DFT results

With DFT (r2SCAN), we obtain for Ru₂CuPtO₈ in Immm a lowest zone-centre optic mode frequency (negative when imaginary) of 62.49 cm-1.
Calculations on AgCd2GaSe2S2 in Fmm2 with DFT (LDA) (remark: doubtful: it includes the strain energy of another functional's geometry) yield a mixing energy relative to AgCd₂GaS₄ and AgCd₂GaSe₄ in the I-42m structure of 5.571 meV atom⁻¹.
With MS2, we obtain for NiCuTe in F-43m (at 20 GPa) a DOS near E_F (about ±0.2 eV) of 0.413 states/eV per atom and a mean Fermi speed of 7.323 10⁵ m/s.
Calculations on Sn₂S₂SeTe in P3m1 with LDA (VWN) yield a DOS near E_F (about ±0.2 eV) of 0.252 states/eV per atom.
Calculations on Mo₆GaGe in Pm-3 with DFT (LDA) yield a formation energy of -0.22 eV atom⁻¹.
Calculations on Cu₂CdSnSTe₃ in Cm (at 0.5 GPa) with DFT (PBEsol) yield a computed band gap E_g of 0.00 eV.
With DFT (r2SCAN), we obtain for Al₂SSe₂ in Cc (-2% biaxial strain in the (010) plane) a strain energy per atom of 4.772 meV atom⁻¹ and a mean biaxial stress (tension positive) of -1.614 GPa.
With hybrid DFT (HSE06), we obtain for CsCl-type nickel monoaluminide (+1% uniaxial strain along [110]) a DOS near E_F (about ±0.2 eV) of 0.301 states/eV per atom, a mean Fermi speed of 9.590 10⁵ m/s, a strain energy per atom of 0.764 meV atom⁻¹ and a uniaxial stress (tension positive) of 1.936 GPa.
Calculations on Ga₃AlSbAs₃ in Pmm2 with DFT (PBEsol) yield a bulk modulus of 64 GPa.
Calculations on NiPtBr₆ in R-3 with SOGGA (remark: not the ground state) yield a maximum site-projected spin moment of 1.141 Bohr magnetons.
With r2SCAN+SOC, we obtain for Cu₂In in C2/c (+2.4% biaxial strain in the (010) plane) a cell volume per atom of 15.1 Å^3/atom.
Calculations on hexagonal ditantalum nitride in P-31m with DFT (PBEsol) yield a cell volume per atom of 13.1 Å^3/atom.
With DFT (PBEsol), we obtain for YInSi2O7 in C2 a mean clamped-ion dielectric constant of 3.405 and a mean long-wavelength refractive index of 1.845.
Calculations on MgHgS2 in R-3m with DFT (r2SCAN) yield a lattice parameter a of 3.936 angstrom, a length of lattice vector c of 21.54 angstrom, a ρ_calc of 4.982 g/cm3, a mean nearest-neighbour distance of 2.392 angstrom and a smallest separation between any mercury atom and another atom of 2.322 angstrom.
Calculations on MgRh₂NiC in P4/mmm with HISS (remark: without LO-TO splitting) yield an ω_max(Γ) of 465 cm-1.
With DFT (LDA), we obtain for BaCa₃Si₈ in R32 (remark: doubtful: it includes the strain energy of another functional's geometry) a mixing energy relative to BaSi₂ and CaSi₂ in the P4332 structure of 8.950 meV atom⁻¹.
Calculations on ZrRuFeSi in Imm2 with DFT (PBEsol) yield a cell volume per atom of 13.6 Å^3/atom.
Calculations on SbSBr (antimony sulfobromide) in C2/m with DFT (LDA) yield a cell volume per atom of 25.2 Å^3/atom. When SbSBr (Pnma) is measured, the volume is 26.01 Å³/atom (diffraction).
Calculations on LaHfRh₂ in P4/mmm with HISS (remark: without LO-TO splitting) yield an ω_max(Γ) of 178 cm-1.
Calculations on BaSr₂Pb₃SeS₅ in Cm with DFT (PBEsol) yield a hole conductivity effective mass (directional harmonic mean) of 0.352 m₀, a VRH shear modulus G of 28.85 GPa, a Young's modulus E in the Hill approximation of 73.31 GPa, a maximum zone-centre vibrational frequency of the computational cell of 229.6 cm-1, a mixing energy relative to BaSr₂Pb₃S₆ and BaSr₂Pb₃Se₆ in the C2/m structure of 4.255 meV atom⁻¹ and a ν_VRH of 0.270.
With r2SCAN+rVV10, we obtain for K₂Ca₂I₅Br in P1 an electron effective mass m* of 0.33 m₀.
With hybrid DFT (HSE06), we obtain for Pr₂Zr₂O₅S₂ in I4/mmm a net spin moment of 0.36 μB/atom.
Calculations on TiNb4CN4 in P3m1 with DFT (PBEsol) yield a resistivity ρ at 300 K of 32.9 uOhm cm.
Calculations on MgSc₂In in Cmcm with HSEsol yield a DOS near E_F (about ±0.2 eV) of 0.515 states/eV per atom.
With DFT (r2SCAN), we obtain for InGa₃N₄ in Amm2 (+2% biaxial strain in the (001) plane) a strain energy per atom of 6.633 meV atom⁻¹ and a mean biaxial stress (tension positive) of 4.233 GPa.
Calculations on ScZn₂Ga in P4/mmm with DFT (PBEsol) (remark: without LO-TO splitting) yield an ω_max(Γ) of 261 cm-1.
With DFT (r2SCAN), we obtain for GeSi5N8 in F-43m (at 2 GPa) a lattice parameter a of 7.793 angstrom, a ρ_calc of 4.563 g/cm3, a mean nearest-neighbour distance of 1.828 angstrom, a min. Ge–1NN distance of 1.841 angstrom, a largest Ge–ligand distance in the first coordination shell of 1.841 angstrom and a volume change of -0.641 %.
With DSH, we obtain for Sn₂SSe in Pmn2₁ a computed band gap E_g of 0.97 eV.
Calculations on Cs2NaAlBrF5 in I4mm with DFT (LDA) yield an electron effective mass m* of 0.59 m₀.
With PET-OMAD-S (machine-learned potential), we obtain for Ca₄CdTe₅ in I4/mmm (remark: without LO-TO splitting) an ω_max(Γ) of 184 cm-1.
With r2SCAN+D3(BJ)-ATM, we obtain for Mg₃Y₂O₆ in R3m (remark: doubtful: it includes the strain energy of another functional's geometry) a formation energy of -3.20 eV atom⁻¹.
With DFT (r2SCAN), we obtain for Ti₄TaC₄ in I4/m a lowest zone-centre optic mode frequency (negative when imaginary) of 142.0 cm-1.